Simulation summary

At the RPA@r2SCAN level, NaRhSe2 in R-3m shows an energy of formation of -0.82 eV/atom.
According to GGA-PBEsol, rhombohedral Al$_{3}$GaSc$_{3}$N$_{7}$ in No. 160 (+2% uniaxial strain along [1-100], other dimensions held) (remark: doubtful) has a mean electron mass of 0.44 m_e.
At the GGA-PBEsol level, CsUCuSe3 in Cmcm shows a volume of 27.9 Å³/atom. Experiment gives it a volume of 29.22 Å³/atom (153 K, diffraction).
At the PBEsol+DMFT level, tetragonal TmMn2Ge2 in No. 139 ((110) in-plane biaxial strain of +3%) shows a largest lasting moment of a d shell in the paramagnet of 2.384 μB and a largest instantaneous moment of a d shell of 2.892 μB.
According to TASK, monoclinic TaPd$_{3}$TeSe$_{7}$ in No. 6 (on the lattice of Pt3TaTeSe7) has a calculated band gap of 0.00 eV.
At the GGA-PBEsol level, tetragonal dinickel boride in No. 140 (+0.5% uniaxial strain along [001]) shows a density of states within about 0.2 eV of the Fermi level of 0.606 states/eV per atom, an energy relative to the unstrained cell of 0.186 meV/atom and a uniaxial stress, positive in tension of 1.457 GPa.
At the vdW-DF2 level, orthorhombic Pb$_{2}$Ta in No. 70 (+2% uniaxial strain along [010]) shows a density of states within about 0.4 eV of the Fermi level of 0.568 states/eV per atom.
At the DD-RSH-CAM level, CaF2 in P63/mmc (at 8 GPa) shows a calculated band gap of 12.13 eV. When CaF2 (Fm-3m) at ambient pressure is measured, the band gap is 12.0 eV.
At the r2SCAN+rVV10 level, face-centered cubic Rn (started as fcc) shows a volume of 62.6 Å³/atom.
According to LDA, NiAs-type AlP in P63/mmc (-1.5% biaxial strain in the (11-20) plane) has a calculated band gap of 0.00 eV. Measurements on unstrained AlP (phase not stated) find a band gap of 2.45 eV (approximate).
At the r2SCAN+D3(BJ) level, monoclinic CHN$_{5}$O$_{3}$ in No. 9 (-2.4% uniaxial strain along [001], other dimensions held) (remark: doubtful) shows a hole mass (harmonic mean over directions) of 4.101 m_e.
At the r2SCAN+SOC level, tetragonal Al$_{2}$Au$_{2}$Sr in No. 129 shows a density of states within about 0.2 eV of the Fermi level of 0.409 states/eV per atom.
At the r²SCAN level, rhombohedral Zr$_{2}$WTaC$_{4}$ in No. 166 (on the lattice of VWZr2C4) shows a mean distance to the nearest neighbour of 2.215 Å and a mean distance from the Ta site to its 6 nearest neighbours of 2.210 Å.
According to MACE-MPA-0 (machine-learned potential), tetragonal SnGeS$_{4}$ in No. 112 has an elastic constant C44 of 17.73 GPa, a Poisson's ratio (Hill average) of 0.287, a longitudinal speed of sound in a polycrystal of 3.369 km/s, a transverse speed of sound in a polycrystal of 1.841 km/s and an elastic Debye temperature of 204.8 K.
According to HSE, tetragonal ZnCdTe$_{2}$ in No. 123 has a calculated band gap of 0.00 eV.
At the PET-OMat-S (machine-learned potential) level, MoRuCoAl in Pmmm shows a shear modulus (Hill average) of 80.73 GPa, a Young's modulus (Hill average) of 214.8 GPa, a Poisson's ratio (Hill average) of 0.330, a longitudinal speed of sound in a polycrystal of 6.084 km/s, a transverse speed of sound in a polycrystal of 3.062 km/s and an elastic Debye temperature of 427.8 K.
At the rev-vdW-DF2 level, trigonal Mn$_{2}$TiSe$_{6}$ in No. 164 (at 1 GPa) shows a density of states within about 0.2 eV of the Fermi level of 0.503 states/eV per atom, a spin polarisation near the Fermi level of -29.29 % and a largest spin moment on one atom of 2.768 μB.
According to rev-vdW-DF2, monoclinic HfSn$_{3}$SSe$_{7}$ in No. 8 has a volume of 26.4 Å³/atom.
At the HSE level, monoclinic Be$_{2}$Si$_{2}$P$_{3}$As in No. 5 shows a lattice constant a of 5.151 Å, a lattice constant b of 5.157 Å, a lattice constant c of 6.294 Å, a density of 2.944 g/cm³ and a mean distance to the nearest neighbour of 2.196 Å.
At the GGA-PBEsol level, orthorhombic triiron boride in No. 62 (+1% biaxial strain in the (010) plane) shows a net moment of 1.28 μB/atom.
According to rVV10, monoclinic C$_{4}$H$_{8}$N$_{2}$O$_{4}$ in No. 12 (+2.4% shear strain between [100] and [010]) (remark: doubtful) has a mean electron mass of 1.82 m_e.
According to HSE, trigonal Ga$_{5}$AlN$_{5}$As in No. 156 (at 12 GPa) has a density of states within about 0.4 eV of the Fermi level of 0.070 states/eV per atom.
According to rev-vdW-DF2, a sheet of AlSe (-2% biaxial strain in its plane) has an energy relative to the unstrained cell of 7.535 meV/atom and a mean in-plane stress, positive in tension of -2.058 N/m.
At the rev-vdW-DF2 level, monoclinic In$_{4}$S$_{2}$Se$_{3}$Te in No. 6 (at 1.5 GPa) shows a volume of 25.6 Å³/atom.
According to rSCAN, monoclinic AgScSrTe$_{3}$ in No. 12 (remark: doubtful: it includes the strain energy of another functional's geometry) has an energy relative to the P21/m structure of 48.00 meV/atom.
At the GGA-PBEsol level, face-centered cubic nickel shows an elastic Debye temperature of 515.5 K. Experimentally, it has a Debye temperature of 450 K (low-temperature value).
According to HSE, cubic copper(II) fluoride in No. 205 has a net moment of 0.33 μB/atom.
At the GGA-PBEsol level, trigonal Zn$_{2}$TlNaP$_{2}$ in No. 164 shows an elastic constant C13 of 18.47 GPa, an elastic constant C33 of 47.41 GPa, an elastic constant C44 of 17.73 GPa, a Poisson's ratio (Hill average) of 0.251, a longitudinal speed of sound in a polycrystal of 3.930 km/s and a transverse speed of sound in a polycrystal of 2.267 km/s.
According to OFR2, tetragonal AuNb$_{8}$ in No. 139 (+1% biaxial strain in the (001) plane) has a density of states within about 0.2 eV of the Fermi level of 0.906 states/eV per atom.
At the PBEsol+D3(BJ) level, tetragonal AlGaZnS$_{4}$ in No. 82 (+2.4% biaxial strain in the (001) plane) shows a hole mass (harmonic mean over directions) of 0.551 m_e.
At the B3LYP level, trigonal AlFeNaH$_{6}$ in No. 149 (+0.75% biaxial strain in the (0001) plane) shows a calculated smallest direct gap of 3.485 eV.
According to HSE, Zr4MoIr3 in I4/mmm (remark: doubtful: it includes the strain energy of another functional's geometry) has an energy of formation of -0.84 eV/atom.